Calculated properties

We ran DFT-r2SCAN on Rb2Ca(CO3)2 (space group R-3m) and found that its volumetric mass density is 3.41 g/cc and its crystal binding energy relative to isolated atoms is 5.42 eV per atom. When AuGaO2 (space group P63/mmc) is calculated with DFT-r2SCAN, the net magnetization is 0.00 μ_B/atom. When LiGaSe2 (I-42d) is measured, the band gap is 3.3 eV (powder, diffuse reflectance). When chalcopyrite lithium gallium selenide is calculated with DFT-HSE06, the calculated bandgap energy is 3.16 eV. When CuZrCl6 (space group C2) is calculated with r2SCAN+rVV10, the highest magnetic moment on any atom is 0.58 Bohr magnetons, the μ_0M_s is 0.00 T and the energy change from FM to the most stable non-FM ordering is -2 meV per magnetic atom. Experimentally, TmNi4B (phase not stated) has a saturation moment per atom of 0.75 μB (1.5 K, at 9 T). We ran DFT-PBE on hexagonal TmNi4B (space group P6/mmm, #191) (remark: 4f moments left out) and found that its net magnetization is 0.00 μ_B/atom. We ran r2SCAN0 on tetragonal Ba2MgF6 (space group I4/mmm, #139) and found that its calculated smallest direct gap is 10.25 eV and its volumetric mass density is 5.22 g/cc. We ran DFT-r2SCAN on cubic Cs2InGaF6 (space group Fm-3m, #225) and found that its volumetric mass density is 4.95 g/cc, its E_hull (compound itself excluded from the hull) is 34 meV/atom and its crystal binding energy relative to isolated atoms is 3.98 eV per atom. Measurements on SbF3 (orthorhombic, Ama2) find a formation enthalpy of -915.5 kJ/mol (298 K). When SbF3 (space group Pnma) is calculated with DFT-r2SCAN, the ΔEf is -2.48 eV per atom. When KMgP3O9 (space group P-6c2) is calculated with r2SCAN0, the ΔEf is -2.61 eV per atom. When monoclinic CsLiPtSe3 (space group P21/m, #11) is calculated with DFT-HSE06, the calculated smallest direct gap is 1.53 eV. When hexagonal cesium chromium tribromide (CsCrBr3) (space group P63/mmc, #194) is calculated with r2SCAN+rVV10, the ΔEf is -1.47 eV per atom. We ran DFT-r2SCAN on monoclinic SrLaTiO4 (space group C2/m, #12) and found that its ΔEf is -3.38 eV per atom. When rhombohedral Ir6PtB3 (space group R3m, #160) is calculated with DFT-PBEsol, the average volume per atom is 12.0 Å³/atom. When monoclinic Cu4Mn7O16 (space group C2/m, #12) is calculated with DFT-r2SCAN, the highest magnetic moment on any atom is 2.89 Bohr magnetons, the μ_0M_s is 0.89 T and the energy change from FM to the most stable non-FM ordering is 10 meV per magnetic atom. When rhombohedral AlSbF6 (space group R-3, #148) is calculated with r2SCAN+rVV10, the net magnetization is 0.00 μ_B/atom. When cubic CaNi4In (space group F-43m, #216) is calculated with DFT-r2SCAN (remark: the magnetic order is undecided), the highest magnetic moment on any atom is 0.20 Bohr magnetons, the μ_0M_s is 0.09 T, the magnitude of the spin polarization at the Fermi level is 17 % and the energy change from FM to the most stable non-FM ordering is 1 meV per magnetic atom. When monoclinic CaMoO3(SeO3) (space group P21, #4) is calculated with r2SCAN+rVV10, the net magnetization is 0.00 μ_B/atom. When RbHg2 (space group P6/mmm) is calculated with DFT-r2SCAN, the ΔEf is -0.27 eV per atom. When CaSc5O3 (space group P-3m1) is calculated with DFT-r2SCAN, the average volume per atom is 16.3 Å³/atom. We ran r2SCAN+U on monoclinic Li2FeO3 (space group C2/m, #12) and found that its volumetric mass density is 3.80 g/cc and its E_hull (compound itself excluded from the hull) is 1 meV/atom. We ran DFT-r2SCAN on trigonal LiV2HO2 (space group P-3m1, #164) and found that its calculated bandgap energy is 0.00 eV. When Sr2Ni3CuP4 (space group P-4m2) (no spin) is calculated with DFT-r2SCAN, the ΔEf is -0.80 eV per atom. We ran DFT-r2SCAN on trigonal SrFeBe2H8 (space group P-3m1, #164) and found that its net magnetization is 0.00 μ_B/atom. When tetragonal K2NiBr6 (space group P4/mnc, #128) is calculated with r2SCAN+rVV10, the average volume per atom is 27.9 Å³/atom.